With r2SCAN meta-GGA, we obtain for tetragonal OsGaGe (P4/nmm) a cell volume per atom of 16.3 Å^3/atom.

Calculations on cubic Cs<sub>3</sub>LuCl<sub>6</sub> (Fm-3m) with r2SCAN meta-GGA yield a cell volume per atom of 39.3 Å^3/atom.

With r²SCANh, we obtain for tetragonal Rb<sub>2</sub>NiMnCl<sub>6</sub> (P4/mmm) a cell volume per atom of 24.1 Å^3/atom.

Measurements on MnTiO3 (R-3) find a volume of 10.89 Å³/atom (diffraction). With DFT (PBEsol), we obtain for LiNbO3-type MnTiO<sub>3</sub> a cell volume per atom of 10.4 Å^3/atom.

With r2SCAN meta-GGA, we obtain for HfTa3VC5 (Cm) a cell volume per atom of 11.1 Å^3/atom.

Calculations on monoclinic Cr<sub>2</sub>VO<sub>5</sub> (C2/c) with r²SCAN+U yield a cell volume per atom of 10.0 Å^3/atom.

Calculations on cubic Mg<sub>2</sub>NiCu (Fm-3m) with DFT (PBE) yield a cell volume per atom of 14.9 Å^3/atom.

With r2SCAN meta-GGA, we obtain for SrAu2Sn2 (I4/mmm) a cell volume per atom of 25.6 Å^3/atom.

Calculations on hexagonal Mn<sub>2</sub>OsO<sub>3</sub>(OH)<sub>3</sub> (P6<sub>3</sub>cm) with r²SCAN+rVV10 yield a cell volume per atom of 9.9 Å^3/atom.

Calculations on BaRh2Be2 (I4/mmm) (no spin) with r2SCAN meta-GGA yield a cell volume per atom of 19.1 Å^3/atom.

Calculations on trigonal Ni<sub>3</sub>Cl<sub>8</sub> (P-3m1) with r2SCAN meta-GGA yield a cell volume per atom of 23.1 Å^3/atom.

With r2SCAN meta-GGA, we obtain for orthorhombic KNaTi<sub>2</sub>O<sub>5</sub> (Cmme) a cell volume per atom of 14.4 Å^3/atom.

Calculations on orthorhombic Rb<sub>2</sub>HgS<sub>2</sub> (Ibam) with r2SCAN meta-GGA yield a cell volume per atom of 32.4 Å^3/atom.

Calculations on RbCuCN2 (P63/mmc, No. 194) (non-spin-polarized) with r2SCAN meta-GGA yield a cell volume per atom of 27.3 Å^3/atom.

As measured, Sb2O3 (Fd-3m) has a volume of 17.34 Å³/atom (diffraction). Calculations on trigonal Sb<sub>2</sub>O<sub>3</sub> (P3<sub>2</sub>21) with DFT (PBE) yield a cell volume per atom of 17.4 Å^3/atom.

With DFT (PBE), we obtain for α-Li2IrO3 (C2/m) a cell volume per atom of 9.2 Å^3/atom.

Measurements on LiEuH3 (Pm-3m) find a volume of 10.87 Å³/atom (diffraction). Calculations on perovskite LiEuH<sub>3</sub> with HSE06 hybrid DFT yield a cell volume per atom of 10.6 Å^3/atom.

With DFT (PBE), we obtain for hexagonal Nd<sub>5</sub>Tl<sub>4</sub> (P6<sub>3</sub>/mcm) a cell volume per atom of 30.9 Å^3/atom.

With r²SCAN+U, we obtain for Sr2FeOsO6 (Fm-3m) a cell volume per atom of 12.2 Å^3/atom.

Calculations on CsNpO4 (P21/c) with DFT (PBE) yield a cell volume per atom of 19.8 Å^3/atom.

Calculations on monoclinic CsRhSn<sub>2</sub>S<sub>6</sub> (C2/m) with DFT (PBE) yield a cell volume per atom of 30.2 Å^3/atom.

Calculations on rhombohedral ZnFe<sub>2</sub>Cr<sub>3</sub>O<sub>8</sub> (R-3m) with r2SCAN meta-GGA yield a cell volume per atom of 10.4 Å^3/atom.

Calculations on tetragonal KPt<sub>4</sub>BAs<sub>2</sub> (P4/mmm) with r2SCAN meta-GGA yield a cell volume per atom of 18.8 Å^3/atom.

Calculations on hexagonal CsCaCl<sub>3</sub> (P6<sub>3</sub>/mmc) with r²SCAN+rVV10 yield a cell volume per atom of 31.3 Å^3/atom.

Calculations on monoclinic CoFeF<sub>6</sub> (P2/c) with r²SCAN+U yield a cell volume per atom of 12.3 Å^3/atom.

Calculations on CoMnPN3 (P21) with r²SCAN+rVV10 yield a cell volume per atom of 10.5 Å^3/atom.

Measurements on Li2BeH4 (P21/c) find a volume of 8.76 Å³/atom (293 K, diffraction). Calculations on tetragonal Li<sub>2</sub>BeH<sub>4</sub> (I4<sub>1</sub>/a) with r2SCAN meta-GGA yield a cell volume per atom of 10.0 Å^3/atom.

Measurements on Lu2O3 (I213) find a volume of 13.94 Å³/atom (diffraction). Calculations on rhombohedral Lu<sub>2</sub>O<sub>3</sub> (R-3c) with r2SCAN meta-GGA yield a cell volume per atom of 13.6 Å^3/atom.

With DFT (PBEsol), we obtain for trigonal MnScZrF<sub>9</sub> (P3m1) a cell volume per atom of 17.0 Å^3/atom.

With HSEsol, we obtain for tetragonal ordered GeSe<sub>0.5</sub>S<sub>1.5</sub> (I-42d) a cell volume per atom of 47.8 Å^3/atom.

Calculations on cubic Os<sub>3</sub>Al<sub>3</sub>Si<sub>4</sub> (Im-3m) with DFT (PBE) yield a cell volume per atom of 16.1 Å^3/atom.

Calculations on monoclinic CdV<sub>2</sub>O<sub>5</sub>Cl<sub>2</sub> (C2/m) with r²SCAN+rVV10 yield a cell volume per atom of 16.4 Å^3/atom.